Computed values

| Crystal | Space group | Theory | Remark | Formation energy [eV/atom] | experiment |
|---|---|---|---|---|---|
| Rh3Hf2Sc | P4/mmm, No. 123 | r²SCAN | - | -0.96 | - |
| GaBr2I | P63/mmc, No. 194 | TPSS | doubtful: it includes the strain energy of another functional's geometry | -0.36 | - |
| SbFeO3 | Pm | GGA-PBEsol | not the ground state | -1.18 | - |
| GaAl4Sb4As | Imm2, No. 44 | r²SCAN | - | -0.31 | - |
| Na2ScO6Br | R-3 | GGA-PBEsol | - | -1.32 | - |
| cubic double perovskite strontium aluminum tantalate | - | HSE | - | -3.21 | - |
| MnCuAl | P4/nmm | GGA-PBEsol | - | -0.23 | - |
| wurtz-stannite CdAg2SiS4 | - | LAK | doubtful: it includes the strain energy of another functional's geometry | -0.67 | - |
| W4C2SiGe | P-6m2, No. 187 | TM | - | 0.04 | - |
| Pt3S4O2 | R3 | SevenNet-0+D3(BJ) (machine-learned potential) | - | -0.29 | - |
| Ag2SrSiSe4 | I-42m, No. 121 | HSE | - | -0.87 | - |
| Rb2AuH5 | I4mm | RPA@r2SCAN | doubtful: it includes the strain energy of another functional's geometry | -0.12 | - |
| BiGa2Rh4Nb4Sb | I-4, No. 82 | r2SCAN+rVV10 | - | -0.51 | - |
| Zn3MgSe4 | Pmm2, No. 25 | GGA-PBEsol | - | -0.79 | - |
| In2Ag3 | P-3m1, No. 164 | WC | doubtful: it includes the strain energy of another functional's geometry | -0.02 | - |
| WTa3Si2 | Fmm2, No. 42 | PET-OMAD-S (machine-learned potential) | - | -0.51 | - |
| potassium tantalate (KTaO3) | Cmmm, No. 65 | r²SCAN | - | -2.91 | KTaO3 (perovskite, Pm-3m): formation enthalpy -1408 kJ/mol (powder, calorimetry) |
| SnCu2Cl6 | R3, No. 146 | DFT-LDA | doubtful: it includes the strain energy of another functional's geometry | -0.89 | - |
| Y2AlSi2 | Immm | r2SCAN+SOC | - | -0.79 | - |
| zinc metasilicate (ZnSiO3) | R3c, No. 161 | r2SCAN+D3(BJ)-ATM | - | -2.30 | ZnSiO3 (phase not stated): formation enthalpy -1262 kJ/mol |
| zirconium nitride (ZrN) | P-62m, No. 189 | r²SCAN | - | -1.63 | ZrN (Fm-3m): formation enthalpy -87 kcal/mol (298 K) |
| RuTiK2F6 | Fm-3m, No. 225 | SevenNet-0 (machine-learned potential) | - | -2.28 | - |
| Al5Sn | Cmmm | r²SCAN | - | 0.15 | - |
| MgNi2Sb | Fm-3m | SevenNet-0 (machine-learned potential) | - | -0.22 | - |